Task: estimate the r²SCAN+rVV10 result for Mn4 P4 Rb2 Sr1 (space group R-3m, no. 166).
Answer: maximum local moment m_max 3.81 μ_B, net magnetization 0.00 T, absolute value of the spin polarization at E_F 0.00 % and energy of the lowest non-ferromagnetic order relative to the ferromagnetic state -341 meV per magnetic atom

Q: What does DFT-HSE06 give for O5 V2 Zr1 (space group Cmcm, no. 63)?
A: The maximum local moment m_max is 1.50 μ_B, the net magnetization is 0.00 T and the energy of the lowest non-ferromagnetic order relative to the ferromagnetic state is -16 meV per magnetic atom.

Q: What does DFT-r2SCAN give for Ba2 P4 V1 (space group I-42d, no. 122)?
A: The maximum local moment m_max is 0.98 μ_B, the net magnetization is 0.06 T and the energy of the lowest non-ferromagnetic order relative to the ferromagnetic state is 13 meV per magnetic atom.

Q: What does r²SCAN+U+rVV10 give for Co1 I7 Ti1 Y1 (space group C2/m, no. 12) (remark: the magnetic order is undecided)?
A: The maximum local moment m_max is 2.08 μ_B and the net magnetization is 0.00 T.

Q: What does DFT-r2SCAN give for ScV2Ge (space group Pmmm)?
A: The maximum local moment m_max is 1.58 μ_B, the net magnetization is 0.02 T and the absolute value of the spin polarization at E_F is 2 %.

Task: estimate the DFT-r2SCAN result for Fe1 Pt1 Si1 (space group Pnma, no. 62).
Answer: maximum local moment m_max 2.64 μ_B, net magnetization 0.00 T, absolute value of the spin polarization at E_F 0.00 % and energy of the lowest non-ferromagnetic order relative to the ferromagnetic state -17 meV per magnetic atom

Task: estimate the DFT-r2SCAN result for Li6 Mn2 N2 O1 S1 (space group P-1, no. 2).
Answer: maximum local moment m_max 3.07 μ_B, net magnetization 0.00 T, absolute value of the spin polarization at E_F 0.00 % and energy of the lowest non-ferromagnetic order relative to the ferromagnetic state -333 meV per magnetic atom

Q: What does DFT-r2SCAN give for As1 Co3 Ge2 Sc3 (space group P-62m, no. 189) (remark: the magnetic order is undecided)?
A: The maximum local moment m_max is 1.55 μ_B, the net magnetization is 0.00 T, the absolute value of the spin polarization at E_F is 0.00 % and the energy of the lowest non-ferromagnetic order relative to the ferromagnetic state is -3.5 meV per magnetic atom.

Task: estimate the r²SCAN+rVV10 result for Fe1 Ge1 Sc1 Se5 (space group Cm, no. 8).
Answer: maximum local moment m_max 3.43 μ_B, net magnetization 0.00 T and energy of the lowest non-ferromagnetic order relative to the ferromagnetic state -315 meV per magnetic atom

Experiment gives Cu1 Fe1 O2 (delafossite, rhombohedral, R-3m) a saturation moment per atom of 1.25 μB (powder, in a saturating field, 8 K, pulsed-field magnetization). Experiment gives Cu1 Fe1 O2 (R-3m) an ordered moment of 4.4 μB (for Fe, by neutron diffraction).
Q: What does r²SCAN+U give for Cu1 Fe1 O2 (space group Pna2_1, no. 33)?
A: The maximum local moment m_max is 3.68 μ_B, the net magnetization is 0.00 T and the energy of the lowest non-ferromagnetic order relative to the ferromagnetic state is -229 meV per magnetic atom.

Q: What does DFT-r2SCAN give for FeScGaAlN4 (space group Cm)?
A: The maximum local moment m_max is 3.22 μ_B, the net magnetization is 0.00 T and the energy of the lowest non-ferromagnetic order relative to the ferromagnetic state is -501 meV per magnetic atom.

Q: What does DFT-r2SCAN give for N5 U3 (space group P-1, no. 2) (remark: the magnetic order is undecided)?
A: The maximum local moment m_max is 1.08 μ_B, the net magnetization is 0.31 T, the absolute value of the spin polarization at E_F is 100 % and the energy of the lowest non-ferromagnetic order relative to the ferromagnetic state is 2 meV per magnetic atom.

Q: What does DFT-r2SCAN give for Hf1 Mn3 Si1 Ti1 (space group P6_3mc, no. 186) (remark: the magnetic order is undecided)?
A: The maximum local moment m_max is 2.52 μ_B, the net magnetization is 0.17 T and the absolute value of the spin polarization at E_F is 16 %.

Q: What does DFT-r2SCAN give for Ba1 Ca2 F4 H1 Mn1 P1 (space group R3m, no. 160)?
A: The maximum local moment m_max is 3.31 μ_B, the net magnetization is 0.00 T and the energy of the lowest non-ferromagnetic order relative to the ferromagnetic state is -200.4 meV per magnetic atom.

Q: What does DFT-r2SCAN give for Al1 Li1 Mn2 (space group Fm-3m, no. 225)?
A: The maximum local moment m_max is 3.92 μ_B, the net magnetization is 0.00 T, the absolute value of the spin polarization at E_F is 0.00 % and the energy of the lowest non-ferromagnetic order relative to the ferromagnetic state is -122 meV per magnetic atom.

Task: estimate the DFT-r2SCAN result for Ca2 O7 Os2 (space group P3_121, no. 152).
Answer: maximum local moment m_max 1.17 μ_B and net magnetization 0.00 T

Task: estimate the DFT-r2SCAN result for Fe1 Ir1 V2 (space group Fm-3m, no. 225).
Answer: maximum local moment m_max 2.56 μ_B, net magnetization 0.22 T, absolute value of the spin polarization at E_F 20 % and energy of the lowest non-ferromagnetic order relative to the ferromagnetic state 7 meV per magnetic atom

Q: What does DFT-r2SCAN give for BiFeO4 (space group I41md)?
A: The maximum local moment m_max is 3.85 μ_B, the net magnetization is 0.00 T and the energy of the lowest non-ferromagnetic order relative to the ferromagnetic state is -147 meV per magnetic atom.

Q: What does DFT-r2SCAN give for Co1 N4 Ta1 Zn3 (space group P-42m, no. 111)?
A: The maximum local moment m_max is 1.58 μ_B, the net magnetization is 0.00 T and the energy of the lowest non-ferromagnetic order relative to the ferromagnetic state is -10 meV per magnetic atom.

Task: estimate the DFT-r2SCAN result for Bi3 Cs1 Ti3 (space group Immm, no. 71) (remark: the magnetic order is undecided).
Answer: maximum local moment m_max 1.25 μ_B, net magnetization 0.18 T, absolute value of the spin polarization at E_F 100 % and energy of the lowest non-ferromagnetic order relative to the ferromagnetic state 0.0 meV per magnetic atom

Q: What does DFT-r2SCAN give for U2TiC2 (space group Cmcm)?
A: The maximum local moment m_max is 0.40 μ_B, the net magnetization is 0.00 T and the absolute value of the spin polarization at E_F is 0.00 %.

Task: estimate the DFT-r2SCAN result for Cr1 Mn1 N2 (space group P4/mmm, no. 123).
Answer: maximum local moment m_max 3.33 μ_B, net magnetization 0.00 T, absolute value of the spin polarization at E_F 0.00 % and energy of the lowest non-ferromagnetic order relative to the ferromagnetic state -132.8 meV per magnetic atom

Task: estimate the DFT-r2SCAN result for Mn2 V1 (space group P-3m1, no. 164).
Answer: maximum local moment m_max 3.40 μ_B, net magnetization 0.00 T and absolute value of the spin polarization at E_F 0.00 %

Task: estimate the r²SCAN+rVV10 result for Ni1 Sc1 Se1 (space group P4/nmm, no. 129).
Answer: maximum local moment m_max 0.70 μ_B, net magnetization 0.00 T and energy of the lowest non-ferromagnetic order relative to the ferromagnetic state -65.3 meV per magnetic atom